DFT results

According to DFT-PBEsol, MgZrN2 in R-3m has a V/N of 11.3 Å^3/atom.

At the DFT (LDA) level, WV in Fd-3m shows a V/N of 14.0 Å^3/atom.

At the r2SCAN+rVV10 level, Ga7N2P4As in R3m shows a V/N of 17.8 Å^3/atom.

At the DFT-PBEsol level, LaEuPo2 in P4/mmm (remark: doubtful) shows a V/N of 35.0 Å^3/atom.

According to DFT-r2SCAN, IrPS in P213 has a V/N of 15.2 Å^3/atom.

According to PET-OMat-S (machine-learned potential), zinc-blende ZnO has a V/N of 12.4 Å^3/atom. Experiment gives ZnO (P63mc) a volume of 11.90 Å³/atom (298 K, diffraction).

According to DFT-HSE06, BaGeP in P-6m2 has a V/N of 27.2 Å^3/atom.

At the SevenNet-l3i5 (machine-learned potential) level, BaPdZnAs2 in I-4m2 shows a V/N of 22.6 Å^3/atom.

According to DFT-r2SCAN, Ti3W2Ru in P4/mmm has a V/N of 15.4 Å^3/atom.

According to DFT-r2SCAN, Al3NAs2 in I-4m2 has a V/N of 17.7 Å^3/atom.

At the DFT-r2SCAN level, SrCaAu2Zn in Imm2 shows a V/N of 24.5 Å^3/atom.

According to DFT-r2SCAN, Na3AuTe2 in R-3c has a V/N of 31.2 Å^3/atom.

At the DFT-r2SCAN level, SrSnWO6 in P312 shows a V/N of 14.5 Å^3/atom.

According to PBEsol+D3(BJ), BaMgZnGa2 in F222 has a V/N of 21.9 Å^3/atom.

According to TM, NbMo2SiC4 in P3m1 has a V/N of 12.1 Å^3/atom.

According to PET-MAD-S 1.6 (machine-learned potential), TiRhPt in P63/mmc has a V/N of 14.8 Å^3/atom.

According to SevenNet-0 (machine-learned potential), scheelite-type lutetium orthovanadate in I41/a has a V/N of 11.6 Å^3/atom. Experiment gives LuVO4 (I41/amd) a volume of 12.80 Å³/atom (298 K, diffraction).

At the DFT-HSE06 level, Sr2RuGa in R3m shows a V/N of 33.0 Å^3/atom.

At the MACE-MPA-0 (machine-learned potential) level, A15 W3Si in Pm-3n shows a V/N of 14.9 Å^3/atom.

According to PET-OMat-S (machine-learned potential), W4Nb in P-1 has a V/N of 16.5 Å^3/atom.

At the GFN1-xTB (tight binding) level, SnSi2Ge2 in Cm shows a V/N of 24.6 Å^3/atom.

At the PET-OMat-S (machine-learned potential) level, Pb2CdS2Se in P-3m1 (at 2 GPa) shows a V/N of 24.9 Å^3/atom.

At the MACE-MPA-0 (machine-learned potential) level, MgLu2HfO6 in R-3 shows a V/N of 12.8 Å^3/atom.

At the vdW-DF3-opt2 level, GaAsS4 in I-4 (remark: doubtful: it relaxed to a cell whose proportions differ from the given one's by over 8%) shows a V/N of 23.0 Å^3/atom.

At the DFT-r2SCAN level, CsK2Rb2F5 in C2/m (-3% uniaxial strain along [001]) shows a V/N of 21.7 Å^3/atom.

At the DFT-r2SCAN level, RaAgSF in P4/nmm shows a V/N of 22.4 Å^3/atom.

At the PET-OMat-S (machine-learned potential) level, Hf3InN in Pm-3m shows a V/N of 17.8 Å^3/atom.

At the DFT-r2SCAN level, K4InI5 in I4/m shows a V/N of 44.3 Å^3/atom.

At the DFT-r2SCAN level, V10AgAu in C2/m shows a V/N of 13.9 Å^3/atom.

According to r2SCAN+D3(BJ), BeZn3O4 in P-4m2 has a V/N of 10.3 Å^3/atom.

At the DFT (LDA) level, cadmium fluoride in P3m1 shows a V/N of 12.8 Å^3/atom. Experimentally, CdF2 (Fm-3m) has a volume of 13.03 Å³/atom (diffraction).

According to DFT-PBEsol, AcGaF6 in R-3m (at 12 GPa) has a V/N of 11.6 Å^3/atom.